Calculated properties

Q: What does r²SCAN give for Sr₂AlInSn₂ (P6₃mc)?
A: The V/N is 30.2 Å^3/atom.

Task: estimate the SevenNet-0 (machine-learned potential) result for BaCaZr2O6 (P4/mmm).
Answer: V/N 14.9 Å^3/atom

Q: What does PET-OMAD-S (machine-learned potential) give for wurtzite SnC (P6₃mc)?
A: The V/N is 15.9 Å^3/atom.

Task: estimate the PET-OMAD-S (machine-learned potential) result for Na2CuAgCo4O8 (P-1).
Answer: V/N 9.6 Å^3/atom

Q: What does MACE-MPA-0 (machine-learned potential) give for Ta₂VCN₂ (Amm2)?
A: The V/N is 11.1 Å^3/atom.

Experiment gives CuInS2 (I-42d) a volume of 21.22 Å³/atom (diffraction).
Q: What does MACE-MPA-0+D3(BJ) (machine-learned potential) give for chalcopyrite CuInS₂?
A: The V/N is 21.1 Å^3/atom.

Task: estimate the PBEsol result for Cr₅Te₃S₅ (Cm).
Answer: V/N 18.7 Å^3/atom

Task: estimate the SevenNet-l3i5 (machine-learned potential) result for LiAgBi₂O₆ (R3).
Answer: V/N 14.1 Å^3/atom

Task: estimate the PBEsol result for Sr₂ZrTiO₆ (I4/m).
Answer: V/N 12.7 Å^3/atom

Q: What does PET-OMAD-S (machine-learned potential) give for KSi3P3 (Pnma)?
A: The V/N is 22.5 Å^3/atom.

Task: estimate the PBEsol result for WOS (Cmmm).
Answer: V/N 14.1 Å^3/atom

Task: estimate the PET-OMAD-S (machine-learned potential) result for B₄PN₃ (P4̄3m).
Answer: V/N 7.3 Å^3/atom

Task: estimate the PET-OMat-S+D3(BJ) (machine-learned potential) result for CaZrS₃ (Pnma).
Answer: V/N 20.9 Å^3/atom

Q: What does PET-OMat-S (machine-learned potential) give for SnPtTe₄ (C2/m) (remark: doubtful: it relaxed to a cell whose proportions differ from the given one's by over 8%)?
A: The V/N is 30.2 Å^3/atom.

Q: What does SevenNet-0 (machine-learned potential) give for BiSc3Se2Te4 (Pm)?
A: The V/N is 33.6 Å^3/atom.

Q: What does MACE-MPA-0 (machine-learned potential) give for Li₄SeS (P4/mmm)?
A: The V/N is 17.0 Å^3/atom.